{"formula": "VMo3Ga2C2", "sg": "P3m1", "xc": "DFT-HSE06", "remark": "doubtful: it includes the strain energy of another functional's geometry", "heat of formation [eV per atom]": -0.3}
{"formula": "Ga2AlAs2P", "sg": "Cm", "xc": "r2SCAN+D3(BJ)", "remark": "doubtful: it includes the strain energy of another functional's geometry", "Ga2AlP3–Ga2AlAs3 mixing energy (Cmc21 endmembers as reference) [meV/atom]": 5.944}
{"formula": "AlPSiS", "sg": "P3m1", "xc": "r2SCAN+D3(BJ)", "remark": "without LO-TO splitting", "maximum zone-center phonon frequency (no LO-TO splitting) [cm⁻¹]": 536}
{"formula": "K3SbTe3", "sg": "R3m", "lab value": "K3SbTe3 (P213): volume = 40.09 Å³/atom (diffraction)", "xc": "DFT-PBEsol", "average volume per atom [Å³ per atom]": 38}